Calculated properties

1. fcc Ir in Fm-3m, at 4 GPa: PBEsol bulk modulus 410 GPa [measured: Ir (fcc, Fm-3m) at ambient pressure: bulk modulus = 383 GPa (powder, 300 K, diamond-anvil cell x-ray diffraction)]
2. beta-PbF$_{2}$: PBEsol bulk modulus 78 GPa [measured: bulk modulus = 61.07 GPa (fluorite, 300 K, adiabatic, from single-crystal elastic constants, ultrasonic pulse)]
3. HfVGe$_{2}$ in P4/mmm: r²SCAN (remark: not the ground state; doubtful) bulk modulus 112 GPa
4. zinc-blende InSb in F$\bar{4}$3m, at 6 GPa: PBEsol bulk modulus 70 GPa [measured: InSb (zincblende, F-43m) at ambient pressure: bulk modulus = 48 GPa (low-temperature limit)]
5. Sn in P6$_{3}$/mmc: PET-OMAD-S (machine-learned potential) bulk modulus 41 GPa [measured: Sn (I41/amd): bulk modulus = 58.2 GPa (cast)]
6. diamond-cubic Ge: PBEsol bulk modulus 68 GPa [measured: bulk modulus = 77 GPa (experimental reference value)]
7. Na$_{2}$Te in Fm$\bar{3}$m: PBEsol bulk modulus 20 GPa
8. L10 PdAg in P4/mmm: PBEsol bulk modulus 158 GPa
9. ordered Sn$_{0.5}$Ge$_{0.25}$Si$_{0.25}$ in P$\bar{4}$m2: LDA bulk modulus 61 GPa
10. zinc-blende BAs, +1.6% uniaxial strain along [001]: PBEsol bulk modulus 135 GPa [measured: unstrained BAs (zinc blende, F-43m): bulk modulus = 148 GPa]
11. Sc$_{4}$SN$_{3}$ in Pm$\bar{3}$m: PBE bulk modulus 163 GPa
12. antifluorite Li$_{2}$Se in Fm$\bar{3}$m: PBEsol bulk modulus 35 GPa
13. inverse perovskite Sr$_{3}$NSb, +2.4% biaxial strain in the (111) plane: PBEsol bulk modulus 43 GPa
14. B2 CoGa in Pm$\bar{3}$m: MACE-MPA-0 (machine-learned potential) bulk modulus 178 GPa
15. RhO$_{2}$ in P4$_{2}$/mnm: PBEsol bulk modulus 269 GPa
16. cubic CdF$_{2}$, on the lattice of HgF2: PBEsol bulk modulus 70 GPa [measured: unstrained CdF2 (fluorite, Fm-3m): bulk modulus = 105.4 GPa (295 K, adiabatic, ultrasonic pulse)]
17. SrTl in Pm$\bar{3}$m: PBEsol bulk modulus 30 GPa
18. W$_{5}$Ti$_{3}$ in R32: PBEsol bulk modulus 232 GPa
19. brucite MgH2O2 in P-3m1, at 6 GPa: PBE+D3(BJ) bulk modulus 91 GPa [measured: MgH2O2 (brucite, P-3m1) at ambient pressure: bulk modulus = 39.6 GPa]
20. ordered Cd$_{0.5}$Zn$_{0.5}$Te in R3m: PBEsol bulk modulus 45 GPa
21. LiNi2Si in Fm-3m: PBEsol bulk modulus 165 GPa
22. Si4GeC3 in P-43m: PET-OMAD-S (machine-learned potential) bulk modulus 159 GPa
23. NbRu$_{2}$Ir in P4/mmm: PET-MAD-S 1.6 (machine-learned potential) bulk modulus 253 GPa
24. AgCuSn in R3m: PBEsol bulk modulus 90 GPa